DFT results

| Compound | Space group | Case | Method | Theoretical band gap [eV] | lab value |
|---|---|---|---|---|---|
| MnSi3C2N2 | P-4m2 | - | hybrid DFT (HSE06) | 2.70 | - |
| Ga2SnSe3 | P-3m1 | NM calculation | r²SCAN+rVV10 | 0.29 | - |
| HfTiSnO6 | Pna2_1 | - | G0W0 with spin-orbit coupling | 5.06 | - |
| BaSr2PbTe4 | Cmmm | - | DFT (r2SCAN) | 2.41 | - |
| Mg3VS4 | P4/mmm | - | hybrid DFT (HSE06) | 2.84 | - |
| InGe2Se | P3m1 | - | HSE06+D3 | 0.88 | - |
| Gd3ScO6 | P21/c | - | hybrid DFT (HSE06) | 6.15 | - |
| Rh2MoO6 | P42/mnm | - | hybrid DFT (HSE06) | 0.69 | - |
| Nb3O7F | Pmmn | - | hybrid DFT (HSE06) | 4.26 | Nb3O7F (Cmmm): band gap = 3.39 eV (powder, UV-Vis diffuse reflectance) |
| Sr3Sc2Si3O12 | Ia-3d | - | r²SCAN0 | 6.62 | - |
| Li2Cd3Cl8 | C2/m | - | an optimally tuned hybrid with spin-orbit coupling | 6.85 | - |
| Rb2GeCl6 | Fm-3m | - | DD-RSH-CAM with spin-orbit coupling | 5.22 | - |